Relaxed structures from a DFT study of Cd on Mo's site in MoTe2 (P63/mmc)

They can include metastable forms and reference structures, such as a clean host or a free molecule. Learned potentials proposed many of the starting structures, and made any amorphous part.

A periodic cell (CdMo37Te76, charge +1, atomic moments summing to 2.5 μB), relaxed in r2SCAN+rVV10 with forces of up to 0.13 eV/Å left:
114
Lattice="-12.3977 -9.2029 0 -14.1688 6.1353 0 -7.0844 0 -14.1809" pbc="T T T"
Te -17.528 -8.361 -12.506
Te -19.555 -4.833 -12.519
Te -28.275 -2.063 -12.455
Te -17.697 -1.967 -12.46
Te -10.664 -2.047 -12.479
Te -21.288 -1.92 -12.473
Te -12.413 1.014 -12.488
Te -17.638 4.027 -12.481
Te -26.544 -5.117 -12.425
Te -23.027 -5.08 -12.431
Te -15.997 -5.138 -12.403
Te -14.165 -2.05 -12.418
Te -24.791 -2.021 -12.442
Te -26.59 1.031 -12.442
Te -15.91 1.024 -12.446
Te -8.894 1.014 -12.363
Te -23.054 1.069 -12.441
Te -19.479 1.053 -12.427
Te -21.248 4.093 -12.43
Mo -15.857 -7.244 -10.637
Cd -19.191 -6.96 -10.638
Mo -28.327 -4.104 -10.635
Mo -24.789 -4.059 -10.636
Mo -14.187 -4.107 -10.636
Mo -17.752 -3.963 -10.638
Mo -21.343 -3.893 -10.636
Mo -8.92 -1.135 -10.635
Mo -26.552 -1.008 -10.636
Mo -23.046 -0.959 -10.637
Mo -19.483 -0.993 -10.637
Mo -15.933 -1 -10.636
Mo -12.373 -0.992 -10.635
Mo -17.668 2.039 -10.636
Mo -14.138 2.023 -10.635
Mo -24.833 2.076 -10.635
Mo -21.27 2.059 -10.635
Mo -10.767 2.067 -10.635
Mo -19.374 4.95 -10.634
Te -15.999 -5.139 -8.871
Te -14.166 -2.05 -8.852
Te -8.894 1.015 -8.909
Te -17.529 -8.359 -8.767
Te -23.028 -5.079 -8.841
Te -12.421 -5.105 -8.828
Te -19.554 -4.835 -8.756
Te -28.275 -2.06 -8.816
Te -24.79 -2.02 -8.83
Te -17.697 -1.97 -8.814
Te -10.664 -2.048 -8.791
Te -21.288 -1.92 -8.8
Te -15.91 1.024 -8.826
Te -12.412 1.014 -8.782
Te -23.053 1.068 -8.831
Te -19.479 1.051 -8.845
Te -17.636 4.025 -8.789
Te -21.246 4.093 -8.84
Te -14.146 4.088 -8.845
Te -19.474 -7.158 -5.354
Te -15.93 -7.159 -5.342
Te -12.395 -7.156 -5.329
Te -24.798 -4.088 -5.337
Te -21.26 -4.083 -5.343
Te -17.706 -4.084 -5.348
Te -14.17 -4.09 -5.34
Te -10.629 -4.093 -5.335
Te -23.03 -1.022 -5.332
Te -19.483 -1.019 -5.34
Te -15.939 -1.02 -5.342
Te -12.397 -1.024 -5.343
Te -8.85 -1.022 -5.347
Te -5.309 -1.032 -5.339
Te -21.256 2.041 -5.339
Te -17.712 2.045 -5.336
Te -14.17 2.05 -5.342
Te -10.619 2.044 -5.35
Te -15.938 5.114 -5.336
Mo -19.48 -5.11 -3.558
Mo -12.395 1.024 -3.552
Mo -8.848 1.023 -3.553
Mo -5.308 1.023 -3.551
Mo -14.166 -8.179 -3.538
Mo -23.024 -5.115 -3.548
Mo -15.942 -5.111 -3.547
Mo -12.4 -5.108 -3.536
Mo -8.857 -5.113 -3.539
Mo -24.794 -2.046 -3.532
Mo -21.254 -2.042 -3.543
Mo -17.71 -2.042 -3.547
Mo -14.17 -2.042 -3.547
Mo -10.623 -2.041 -3.549
Mo -7.085 -2.048 -3.545
Mo -19.484 1.024 -3.542
Mo -15.938 1.024 -3.545
Mo -17.707 4.09 -3.539
Mo -14.169 4.09 -3.542
Te -21.25 -4.094 -1.754
Te -17.715 -4.09 -1.754
Te -15.941 -1.02 -1.75
Te -12.395 -1.019 -1.755
Te -8.852 -1.019 -1.754
Te -5.314 -1.021 -1.752
Te -10.621 2.04 -1.758
Te -7.079 2.05 -1.76
Te -15.939 -7.156 -1.748
Te -12.396 -7.155 -1.736
Te -24.791 -4.102 -1.746
Te -14.178 -4.083 -1.749
Te -10.625 -4.082 -1.745
Te -7.087 -4.091 -1.745
Te -23.02 -1.023 -1.739
Te -19.481 -1.023 -1.749
Te -17.709 2.043 -1.748
Te -14.164 2.043 -1.749
Te -15.937 5.116 -1.741

A periodic cell (CdMo37Te76, charge -3, atomic moments summing to 0.9 μB), relaxed in r2SCAN+rVV10 with forces of up to 0.14 eV/Å left:
114
Lattice="-12.3977 -9.2029 0 -14.1688 6.1353 0 -7.0844 0 -14.1809" pbc="T T T"
Te -17.516 -8.287 -12.465
Te -19.481 -4.893 -12.467
Te -28.216 -2.095 -12.48
Te -10.691 -2.085 -12.469
Te -21.245 -1.924 -12.475
Te -17.697 -1.937 -12.492
Te -8.992 0.936 -12.465
Te -15.913 1.027 -12.45
Te -12.441 0.986 -12.483
Te -17.613 4.047 -12.475
Te -15.999 -5.154 -12.368
Te -26.503 -5.135 -12.423
Te -22.958 -5.128 -12.393
Te -14.187 -2.071 -12.418
Te -24.735 -2.044 -12.432
Te -26.586 0.996 -12.439
Te -23.036 1.077 -12.43
Te -19.468 1.082 -12.418
Te -21.24 4.146 -12.399
Mo -15.728 -7.276 -10.636
Cd -19.438 -7.125 -10.633
Mo -28.276 -4.109 -10.636
Mo -24.751 -4.086 -10.637
Mo -14.17 -4.12 -10.634
Mo -21.272 -3.875 -10.638
Mo -17.703 -3.857 -10.634
Mo -8.98 -1.137 -10.636
Mo -26.511 -1.048 -10.636
Mo -22.991 -0.959 -10.636
Mo -19.459 -0.972 -10.636
Mo -15.948 -0.989 -10.636
Mo -12.413 -1.027 -10.634
Mo -24.848 2.039 -10.634
Mo -14.151 2.005 -10.636
Mo -10.782 1.98 -10.637
Mo -21.257 2.085 -10.636
Mo -17.641 2.053 -10.636
Mo -19.321 4.985 -10.636
Te -15.999 -5.156 -8.9
Te -22.957 -5.127 -8.882
Te -14.188 -2.07 -8.851
Te -19.468 1.081 -8.854
Te -21.24 4.145 -8.873
Te -17.514 -8.288 -8.806
Te -12.416 -5.142 -8.83
Te -19.481 -4.89 -8.802
Te -28.215 -2.095 -8.792
Te -10.69 -2.085 -8.8
Te -24.734 -2.045 -8.841
Te -21.245 -1.927 -8.797
Te -17.695 -1.936 -8.78
Te -8.994 0.939 -8.805
Te -15.913 1.027 -8.823
Te -12.44 0.987 -8.788
Te -23.033 1.075 -8.841
Te -17.613 4.047 -8.796
Te -14.104 4.069 -8.849
Te -19.477 -7.157 -5.362
Te -21.26 -4.082 -5.35
Te -17.703 -4.086 -5.354
Te -8.856 -1.028 -5.357
Te -5.309 -1.028 -5.35
Te -10.628 2.051 -5.358
Te -15.929 -7.158 -5.347
Te -12.395 -7.158 -5.321
Te -24.795 -4.085 -5.34
Te -14.168 -4.092 -5.339
Te -10.632 -4.095 -5.336
Te -23.03 -1.022 -5.335
Te -19.482 -1.019 -5.342
Te -15.935 -1.02 -5.338
Te -12.4 -1.026 -5.343
Te -21.257 2.043 -5.345
Te -17.712 2.045 -5.339
Te -14.171 2.053 -5.34
Te -15.936 5.116 -5.336
Mo -19.478 -5.105 -3.562
Mo -12.397 1.026 -3.551
Mo -8.856 1.021 -3.565
Mo -5.307 1.023 -3.557
Mo -14.172 -8.182 -3.53
Mo -23.026 -5.111 -3.544
Mo -15.94 -5.112 -3.545
Mo -12.399 -5.106 -3.53
Mo -8.856 -5.113 -3.542
Mo -24.789 -2.049 -3.528
Mo -21.253 -2.041 -3.544
Mo -17.709 -2.045 -3.547
Mo -14.169 -2.046 -3.541
Mo -10.624 -2.044 -3.547
Mo -7.084 -2.046 -3.549
Mo -19.484 1.024 -3.544
Mo -15.939 1.026 -3.542
Mo -17.709 4.091 -3.543
Mo -14.166 4.094 -3.54
Te -21.246 -4.094 -1.753
Te -12.394 -1.017 -1.75
Te -8.851 -1.016 -1.757
Te -5.315 -1.019 -1.752
Te -10.62 2.041 -1.758
Te -7.085 2.049 -1.768
Te -15.947 -7.155 -1.742
Te -12.397 -7.158 -1.73
Te -24.79 -4.096 -1.733
Te -17.712 -4.093 -1.75
Te -14.174 -4.088 -1.735
Te -10.623 -4.084 -1.738
Te -7.087 -4.089 -1.745
Te -23.018 -1.021 -1.734
Te -19.478 -1.022 -1.749
Te -15.941 -1.02 -1.746
Te -17.712 2.046 -1.746
Te -14.165 2.047 -1.743
Te -15.94 5.11 -1.733

A periodic cell (CdMo17Te36, charge +2, net moment 2 μB), relaxed in HSE06:
54
Lattice="10.6266 0 0 5.3133 9.2029 0 0 0 14.1809" pbc="T T T"
Te 5.317 0.972 1.649
Te 8.924 7.197 1.606
Te 1.96 0.797 1.737
Te 10.52 4.37 1.729
Te 12.348 7.184 1.661
Te 3.507 4.072 1.839
Te 7.081 4.093 1.768
Te 5.316 7.152 1.765
Te 8.819 0.999 1.952
Mo 3.676 1.925 3.54
Mo 6.885 2.044 3.545
Cd 10.971 2.254 3.543
Mo 5.351 5.133 3.542
Mo 12.352 5.284 3.543
Mo 8.711 5.363 3.543
Mo 7.228 7.933 3.54
Mo 14.076 8.009 3.539
Mo 10.621 8.188 3.542
Te 8.815 1.004 5.133
Te 3.507 4.071 5.245
Te 1.958 0.796 5.342
Te 7.082 4.093 5.317
Te 5.315 7.152 5.317
Te 5.309 0.97 5.433
Te 10.521 4.373 5.359
Te 12.353 7.189 5.424
Te 8.922 7.199 5.478
Te 3.535 2.043 8.864
Te 7.083 2.041 8.864
Te 10.619 2.041 8.857
Te 5.301 5.105 8.855
Te 8.84 5.108 8.871
Te 12.393 5.108 8.863
Te 7.071 8.171 8.869
Te 10.623 8.181 8.87
Te 14.166 8.181 8.86
Mo 1.763 1.027 10.633
Mo 5.315 1.028 10.633
Mo 8.861 1.026 10.632
Mo 3.542 4.092 10.632
Mo 7.071 4.091 10.633
Mo 10.625 4.084 10.631
Mo 5.306 7.148 10.631
Mo 8.854 7.16 10.632
Mo 12.401 7.159 10.631
Te 3.535 2.042 12.401
Te 7.085 2.041 12.403
Te 10.62 2.041 12.407
Te 5.301 5.106 12.409
Te 8.841 5.106 12.395
Te 12.393 5.107 12.4
Te 7.072 8.169 12.394
Te 10.625 8.177 12.394
Te 14.164 8.18 12.4

A periodic cell (CdMo17Te36, charge +1, net moment 3 μB), relaxed in HSE06 with forces of up to 0.13 eV/Å left:
54
Lattice="10.6266 0 0 5.3133 9.2029 0 0 0 14.1809" pbc="T T T"
Te 8.924 7.194 1.614
Te 1.964 0.797 1.718
Te 5.334 0.991 1.693
Te 10.524 4.369 1.718
Te 12.38 7.193 1.7
Te 3.509 4.072 1.836
Te 7.085 4.092 1.77
Te 5.32 7.156 1.77
Te 8.844 1.017 1.868
Mo 3.649 1.931 3.544
Mo 6.95 2.046 3.545
Cd 11.013 2.269 3.543
Mo 5.349 5.131 3.545
Mo 12.353 5.259 3.545
Mo 8.71 5.357 3.546
Mo 7.223 7.944 3.543
Mo 14.111 8.064 3.545
Mo 10.622 8.182 3.544
Te 8.843 1.018 5.222
Te 3.51 4.071 5.252
Te 7.086 4.091 5.319
Te 5.32 7.154 5.32
Te 1.962 0.798 5.369
Te 5.332 0.99 5.395
Te 10.524 4.369 5.371
Te 12.38 7.192 5.39
Te 8.923 7.196 5.475
Te 3.548 2.048 8.864
Te 7.093 2.049 8.865
Te 10.635 2.05 8.862
Te 5.311 5.111 8.861
Te 8.853 5.115 8.871
Te 12.404 5.116 8.863
Te 7.085 8.18 8.871
Te 10.636 8.189 8.871
Te 14.177 8.188 8.863
Mo 1.78 1.032 10.636
Mo 5.325 1.036 10.636
Mo 8.871 1.034 10.635
Mo 3.55 4.096 10.635
Mo 7.085 4.097 10.636
Mo 10.637 4.097 10.634
Mo 5.318 7.157 10.634
Mo 8.866 7.166 10.635
Mo 12.413 7.165 10.634
Te 3.548 2.049 12.407
Te 7.095 2.049 12.408
Te 10.635 2.05 12.408
Te 5.311 5.112 12.409
Te 8.855 5.114 12.398
Te 12.404 5.116 12.406
Te 7.085 8.177 12.399
Te 10.638 8.185 12.399
Te 14.176 8.186 12.405

A periodic cell (CdMo17Te36, net moment 2 μB), relaxed in HSE06 with forces of up to 0.17 eV/Å left:
54
Lattice="10.6266 0 0 5.3133 9.2029 0 0 0 14.1809" pbc="T T T"
Te 1.934 0.836 1.7
Te 5.32 0.987 1.689
Te 10.546 4.348 1.683
Te 8.895 7.181 1.654
Te 12.369 7.188 1.701
Te 8.808 0.99 1.832
Te 3.496 4.07 1.832
Te 7.09 4.085 1.776
Te 5.316 7.153 1.774
Mo 3.649 1.932 3.543
Mo 6.955 2.027 3.54
Cd 10.885 2.22 3.546
Mo 5.334 5.117 3.541
Mo 8.753 5.314 3.545
Mo 12.353 5.251 3.541
Mo 7.207 8.008 3.538
Mo 14.094 8.068 3.542
Mo 10.62 8.183 3.542
Te 8.81 0.991 5.249
Te 3.496 4.07 5.251
Te 7.089 4.084 5.309
Te 5.317 7.155 5.307
Te 1.938 0.835 5.385
Te 5.324 0.985 5.394
Te 10.546 4.35 5.404
Te 8.892 7.186 5.429
Te 12.368 7.184 5.382
Te 3.538 2.042 8.86
Te 7.082 2.042 8.861
Te 10.625 2.044 8.861
Te 5.302 5.106 8.859
Te 8.844 5.109 8.863
Te 12.395 5.11 8.857
Te 7.075 8.173 8.864
Te 10.622 8.18 8.868
Te 14.166 8.181 8.86
Mo 1.773 1.022 10.633
Mo 5.313 1.029 10.633
Mo 8.858 1.026 10.632
Mo 3.538 4.089 10.632
Mo 7.078 4.09 10.632
Mo 10.626 4.096 10.631
Mo 5.309 7.154 10.633
Mo 8.851 7.157 10.632
Mo 12.402 7.157 10.631
Te 3.537 2.042 12.406
Te 7.083 2.041 12.405
Te 10.625 2.045 12.403
Te 5.303 5.105 12.406
Te 8.844 5.108 12.4
Te 12.394 5.11 12.405
Te 7.076 8.171 12.402
Te 10.624 8.176 12.396
Te 14.165 8.179 12.403

A periodic cell (CdMo17Te36, charge -1, net moment 3 μB), relaxed in HSE06:
54
Lattice="10.6266 0 0 5.3133 9.2029 0 0 0 14.1809" pbc="T T T"
Te 1.937 0.891 1.71
Te 5.339 0.984 1.657
Te 10.592 4.322 1.688
Te 8.903 7.199 1.7
Te 12.384 7.202 1.681
Te 8.773 0.966 1.822
Te 7.112 4.087 1.796
Te 5.326 7.158 1.784
Te 3.499 4.065 1.856
Mo 3.697 1.91 3.545
Mo 6.93 2.006 3.545
Cd 10.801 2.18 3.546
Mo 5.342 5.123 3.544
Mo 8.823 5.29 3.544
Mo 12.357 5.301 3.544
Mo 7.19 8.074 3.544
Mo 14.096 8.061 3.545
Mo 10.668 8.212 3.545
Te 3.499 4.066 5.232
Te 8.773 0.966 5.267
Te 7.112 4.087 5.292
Te 5.326 7.157 5.305
Te 1.937 0.89 5.381
Te 5.339 0.982 5.433
Te 10.593 4.322 5.402
Te 8.903 7.197 5.389
Te 12.384 7.2 5.407
Te 3.553 2.051 8.863
Te 7.096 2.051 8.864
Te 10.638 2.052 8.862
Te 5.319 5.116 8.858
Te 8.86 5.118 8.862
Te 12.409 5.118 8.86
Te 7.091 8.182 8.862
Te 10.635 8.187 8.867
Te 14.181 8.188 8.862
Mo 1.787 1.029 10.635
Mo 5.327 1.034 10.637
Mo 8.872 1.033 10.635
Mo 3.555 4.099 10.635
Mo 7.094 4.1 10.635
Mo 10.639 4.104 10.635
Mo 5.326 7.162 10.635
Mo 8.865 7.164 10.635
Mo 12.414 7.165 10.634
Te 3.551 2.05 12.41
Te 7.098 2.05 12.408
Te 10.638 2.052 12.407
Te 5.32 5.115 12.412
Te 8.86 5.117 12.408
Te 12.409 5.118 12.408
Te 7.092 8.182 12.407
Te 10.636 8.182 12.403
Te 14.18 8.186 12.406

A periodic cell (CdMo17Te36, charge -2), relaxed in HSE06 with forces of up to 0.14 eV/Å left:
54
Lattice="10.6266 0 0 5.3133 9.2029 0 0 0 14.1809" pbc="T T T"
Te 1.934 0.89 1.68
Te 5.331 0.99 1.676
Te 10.584 4.296 1.693
Te 8.891 7.183 1.696
Te 12.377 7.189 1.691
Te 8.753 0.959 1.755
Te 7.098 4.082 1.793
Te 5.312 7.17 1.792
Te 3.486 4.058 1.856
Mo 3.676 1.902 3.543
Mo 6.94 1.999 3.539
Cd 10.791 2.142 3.545
Mo 5.328 5.119 3.541
Mo 8.811 5.274 3.544
Mo 12.342 5.291 3.545
Mo 7.198 8.083 3.54
Mo 14.07 8.09 3.536
Mo 10.653 8.196 3.541
Te 3.488 4.059 5.231
Te 8.754 0.966 5.326
Te 7.097 4.08 5.287
Te 5.31 7.175 5.284
Te 1.931 0.892 5.391
Te 5.337 0.988 5.405
Te 10.586 4.307 5.403
Te 8.892 7.184 5.386
Te 12.384 7.197 5.39
Te 3.541 2.043 8.856
Te 7.083 2.043 8.856
Te 10.624 2.043 8.865
Te 5.307 5.111 8.861
Te 8.848 5.111 8.855
Te 12.395 5.111 8.852
Te 7.079 8.176 8.856
Te 10.622 8.181 8.867
Te 14.166 8.183 8.852
Mo 1.781 1.018 10.633
Mo 5.315 1.033 10.636
Mo 8.85 1.021 10.633
Mo 3.537 4.088 10.632
Mo 7.086 4.089 10.633
Mo 10.626 4.104 10.632
Mo 5.311 7.163 10.634
Mo 8.848 7.155 10.633
Mo 12.407 7.157 10.631
Te 3.538 2.043 12.413
Te 7.085 2.042 12.414
Te 10.625 2.044 12.401
Te 5.307 5.108 12.405
Te 8.848 5.11 12.409
Te 12.396 5.111 12.409
Te 7.08 8.175 12.411
Te 10.624 8.175 12.399
Te 14.165 8.181 12.411

A periodic cell (CdMo17Te36, charge -3, net moment 1 μB), relaxed in HSE06:
54
Lattice="10.6266 0 0 5.3133 9.2029 0 0 0 14.1809" pbc="T T T"
Te 1.917 0.906 1.7
Te 5.338 0.993 1.67
Te 10.604 4.311 1.677
Te 8.899 7.2 1.695
Te 12.386 7.207 1.687
Te 8.771 0.971 1.762
Te 7.126 4.076 1.816
Te 5.323 7.163 1.799
Te 3.493 4.061 1.86
Mo 3.708 1.9 3.546
Mo 6.951 1.966 3.541
Cd 10.76 2.165 3.546
Mo 5.339 5.116 3.545
Mo 8.86 5.291 3.545
Mo 12.353 5.311 3.544
Mo 7.207 8.07 3.544
Mo 14.071 8.083 3.548
Mo 10.648 8.221 3.544
Te 3.493 4.062 5.23
Te 8.772 0.971 5.325
Te 7.127 4.073 5.268
Te 5.324 7.162 5.293
Te 1.917 0.907 5.387
Te 5.345 0.992 5.418
Te 10.603 4.311 5.414
Te 8.9 7.198 5.394
Te 12.383 7.203 5.403
Te 8.862 5.12 8.849
Te 12.409 5.117 8.848
Te 7.092 8.184 8.848
Te 14.18 8.192 8.845
Te 7.097 2.047 8.851
Te 3.553 2.05 8.851
Te 10.639 2.053 8.875
Te 5.322 5.116 8.869
Te 10.634 8.188 8.876
Mo 1.805 1.018 10.635
Mo 8.855 1.022 10.635
Mo 5.327 1.05 10.638
Mo 3.542 4.09 10.635
Mo 7.111 4.089 10.635
Mo 10.639 4.126 10.636
Mo 5.326 7.181 10.635
Mo 8.85 7.157 10.635
Mo 12.429 7.157 10.632
Te 3.55 2.049 12.423
Te 7.101 2.046 12.425
Te 10.639 2.052 12.395
Te 5.322 5.115 12.401
Te 8.861 5.119 12.42
Te 12.411 5.119 12.419
Te 7.093 8.184 12.422
Te 10.637 8.181 12.394
Te 14.179 8.188 12.419

A periodic cell (CdMo17Te36, charge -4), relaxed in HSE06:
54
Lattice="10.6266 0 0 5.3133 9.2029 0 0 0 14.1809" pbc="T T T"
Te 1.921 0.918 1.704
Te 5.337 1.002 1.688
Te 10.616 4.292 1.694
Te 8.894 7.189 1.74
Te 12.398 7.201 1.703
Te 8.755 0.962 1.761
Te 3.505 4.066 1.843
Te 7.109 4.1 1.8
Te 5.332 7.16 1.797
Mo 3.685 1.94 3.547
Mo 6.94 2.023 3.54
Cd 10.734 2.125 3.549
Mo 5.325 5.117 3.544
Mo 8.856 5.245 3.544
Mo 12.375 5.282 3.542
Mo 7.177 8.104 3.545
Mo 14.101 8.063 3.549
Mo 10.66 8.209 3.545
Te 3.503 4.07 5.246
Te 8.756 0.959 5.328
Te 7.111 4.098 5.28
Te 5.334 7.157 5.3
Te 8.895 7.188 5.349
Te 1.929 0.914 5.389
Te 5.345 1.002 5.399
Te 10.614 4.288 5.395
Te 12.395 7.194 5.388
Te 7.099 2.047 8.847
Te 3.553 2.051 8.845
Te 8.863 5.121 8.844
Te 12.409 5.117 8.842
Te 7.093 8.181 8.841
Te 14.179 8.192 8.839
Te 10.639 2.054 8.881
Te 5.323 5.119 8.869
Te 10.635 8.188 8.879
Mo 1.815 1.011 10.632
Mo 8.848 1.019 10.634
Mo 5.327 1.06 10.638
Mo 3.537 4.088 10.635
Mo 7.116 4.088 10.635
Mo 10.638 4.137 10.637
Mo 5.326 7.188 10.635
Mo 8.844 7.153 10.635
Mo 12.436 7.152 10.632
Te 3.55 2.05 12.428
Te 7.102 2.047 12.431
Te 10.64 2.052 12.388
Te 5.324 5.117 12.401
Te 8.859 5.121 12.428
Te 12.411 5.119 12.425
Te 7.096 8.184 12.426
Te 10.638 8.183 12.391
Te 14.178 8.191 12.424

A periodic cell (CdMo17Te36, charge -2), relaxed in HSE06 with forces of up to 0.14 eV/Å left:
54
Lattice="10.6266 0 0 5.3133 9.2029 0 0 0 14.1809" pbc="T T T"
Te 8.892 7.183 1.648
Te 1.956 0.815 1.663
Te 5.33 0.998 1.713
Te 10.54 4.357 1.669
Te 12.386 7.194 1.725
Te 8.864 1.022 1.828
Te 3.501 4.068 1.845
Te 7.096 4.076 1.788
Te 5.306 7.164 1.785
Mo 3.644 1.939 3.544
Mo 6.97 2.009 3.543
Cd 11.093 2.318 3.543
Mo 5.34 5.123 3.544
Mo 12.352 5.249 3.543
Mo 8.741 5.326 3.547
Mo 7.205 7.97 3.542
Mo 14.098 8.099 3.548
Mo 10.608 8.18 3.544
Te 3.501 4.067 5.243
Te 8.857 1.022 5.268
Te 7.096 4.075 5.3
Te 5.309 7.164 5.306
Te 1.952 0.817 5.415
Te 5.332 0.998 5.375
Te 10.541 4.359 5.426
Te 8.891 7.184 5.44
Te 12.384 7.191 5.365
Te 14.174 8.191 8.85
Te 3.549 2.047 8.856
Te 7.092 2.043 8.855
Te 10.636 2.05 8.868
Te 5.312 5.113 8.865
Te 8.853 5.115 8.859
Te 12.403 5.116 8.853
Te 7.083 8.178 8.86
Te 10.629 8.186 8.872
Mo 1.793 1.021 10.636
Mo 5.322 1.041 10.639
Mo 8.859 1.026 10.635
Mo 3.541 4.09 10.635
Mo 7.094 4.088 10.634
Mo 10.634 4.113 10.635
Mo 5.315 7.169 10.636
Mo 8.852 7.157 10.635
Mo 12.418 7.16 10.632
Te 3.547 2.047 12.418
Te 7.096 2.043 12.42
Te 10.635 2.051 12.402
Te 5.313 5.111 12.405
Te 8.852 5.113 12.41
Te 12.404 5.118 12.413
Te 7.085 8.178 12.412
Te 10.633 8.179 12.398
Te 14.171 8.188 12.416

A periodic cell (CdMo17Te36, charge -2), relaxed in HSE06:
54
Lattice="10.6266 0 0 5.3133 9.2029 0 0 0 14.1809" pbc="T T T"
Te 1.936 0.876 1.679
Te 5.332 1.001 1.712
Te 10.586 4.312 1.676
Te 8.903 7.187 1.681
Te 12.388 7.193 1.712
Te 8.8 0.987 1.774
Te 3.503 4.067 1.834
Te 7.108 4.084 1.803
Te 5.319 7.177 1.803
Mo 3.641 1.941 3.546
Mo 6.971 1.999 3.542
Cd 10.855 2.188 3.543
Mo 5.323 5.117 3.545
Mo 8.825 5.293 3.545
Mo 12.357 5.254 3.543
Mo 7.221 8.06 3.544
Mo 14.076 8.1 3.548
Mo 10.641 8.191 3.545
Te 8.8 0.986 5.317
Te 3.502 4.068 5.255
Te 7.108 4.083 5.284
Te 5.321 7.176 5.289
Te 1.935 0.876 5.408
Te 5.336 1 5.378
Te 10.585 4.311 5.413
Te 8.904 7.185 5.408
Te 12.386 7.187 5.377
Te 7.094 2.049 8.856
Te 3.553 2.05 8.857
Te 10.636 2.05 8.868
Te 5.319 5.117 8.863
Te 8.86 5.118 8.858
Te 12.407 5.119 8.855
Te 7.091 8.183 8.858
Te 10.635 8.189 8.87
Te 14.177 8.19 8.852
Mo 1.794 1.024 10.635
Mo 5.327 1.04 10.637
Mo 8.86 1.026 10.635
Mo 3.548 4.094 10.635
Mo 7.099 4.094 10.635
Mo 10.638 4.112 10.635
Mo 5.322 7.17 10.635
Mo 8.86 7.162 10.635
Mo 12.419 7.163 10.633
Te 3.551 2.049 12.416
Te 7.097 2.047 12.418
Te 10.636 2.051 12.402
Te 5.32 5.115 12.407
Te 8.86 5.117 12.411
Te 12.409 5.119 12.412
Te 7.091 8.182 12.413
Te 10.638 8.184 12.4
Te 14.177 8.187 12.414

A periodic cell (CdMo17Te36), relaxed in HSE06:
54
Lattice="10.6266 0 0 5.3133 9.2029 0 0 0 14.1809" pbc="T T T"
Te 8.903 7.191 1.647
Te 1.948 0.789 1.69
Te 5.311 0.98 1.671
Te 10.513 4.373 1.673
Te 12.357 7.185 1.69
Te 7.093 4.086 1.774
Te 5.318 7.149 1.768
Te 3.514 4.077 1.851
Te 8.903 1.041 2.036
Mo 3.656 1.931 3.544
Mo 6.9 2.042 3.549
Cd 11.23 2.412 3.541
Mo 5.362 5.132 3.545
Mo 8.731 5.34 3.547
Mo 12.346 5.26 3.543
Mo 7.213 7.952 3.544
Mo 14.092 8.018 3.544
Mo 10.618 8.19 3.545
Te 8.898 1.045 5.057
Te 3.513 4.077 5.237
Te 7.093 4.088 5.319
Te 5.317 7.149 5.321
Te 1.944 0.789 5.395
Te 5.304 0.977 5.42
Te 10.515 4.37 5.418
Te 8.902 7.192 5.444
Te 12.359 7.183 5.401
Te 3.545 2.047 8.864
Te 7.091 2.044 8.865
Te 10.631 2.048 8.861
Te 5.309 5.11 8.857
Te 8.848 5.113 8.868
Te 12.402 5.113 8.86
Te 7.079 8.175 8.869
Te 10.628 8.184 8.869
Te 14.173 8.187 8.862
Mo 1.776 1.028 10.636
Mo 5.32 1.03 10.636
Mo 8.869 1.032 10.634
Mo 3.548 4.095 10.635
Mo 7.081 4.094 10.634
Mo 10.633 4.096 10.634
Mo 5.314 7.154 10.635
Mo 8.859 7.162 10.634
Mo 12.407 7.162 10.633
Te 3.544 2.047 12.409
Te 7.093 2.044 12.406
Te 10.631 2.048 12.409
Te 5.309 5.109 12.413
Te 8.848 5.111 12.4
Te 12.402 5.114 12.406
Te 7.08 8.174 12.4
Te 10.631 8.179 12.4
Te 14.172 8.186 12.405

A periodic cell (CdMo17Te36), relaxed in HSE06 with forces of up to 0.12 eV/Å left:
54
Lattice="10.6266 0 0 5.3133 9.2029 0 0 0 14.1809" pbc="T T T"
Te 5.318 0.975 1.641
Te 1.933 0.808 1.69
Te 10.522 4.35 1.675
Te 8.914 7.198 1.663
Te 12.357 7.188 1.655
Te 7.098 4.09 1.79
Te 5.32 7.154 1.783
Te 3.493 4.065 1.852
Te 8.874 1.029 2.026
Mo 3.681 1.896 3.544
Mo 6.881 2.02 3.544
Cd 11.206 2.396 3.544
Mo 5.341 5.123 3.545
Mo 8.8 5.335 3.546
Mo 12.331 5.3 3.546
Mo 7.237 8.018 3.543
Mo 14.057 8.01 3.546
Mo 10.646 8.201 3.545
Te 8.872 1.03 5.065
Te 3.493 4.063 5.238
Te 7.098 4.089 5.3
Te 5.321 7.153 5.307
Te 1.934 0.807 5.4
Te 5.317 0.974 5.447
Te 10.523 4.348 5.414
Te 8.913 7.2 5.427
Te 12.358 7.188 5.436
Te 3.545 2.049 8.865
Te 7.091 2.045 8.864
Te 10.63 2.048 8.86
Te 5.311 5.111 8.855
Te 8.849 5.114 8.869
Te 12.402 5.114 8.861
Te 7.081 8.175 8.869
Te 10.629 8.183 8.871
Te 14.174 8.187 8.862
Mo 1.776 1.028 10.635
Mo 5.321 1.031 10.636
Mo 8.867 1.031 10.635
Mo 3.549 4.096 10.635
Mo 7.081 4.093 10.635
Mo 10.633 4.096 10.634
Mo 5.314 7.154 10.635
Mo 8.859 7.161 10.635
Mo 12.408 7.162 10.634
Te 3.545 2.048 12.408
Te 7.093 2.044 12.407
Te 10.63 2.048 12.409
Te 5.311 5.11 12.414
Te 8.849 5.112 12.4
Te 12.403 5.114 12.405
Te 7.082 8.175 12.401
Te 10.631 8.18 12.399
Te 14.173 8.186 12.406
